Simulation summary

We ran r²SCAN on Zr4CuP(102) surface (P4/mcc) and found that its vacuum work function is 3.46 eV. When olivine-type Mg2SiS4 is calculated with a hybrid's calculation of manganese's light (HSE06 ΔSCF on r²SCAN+U's structure, scaled to measurement), the luminescence energy of divalent manganese is 1.785 eV.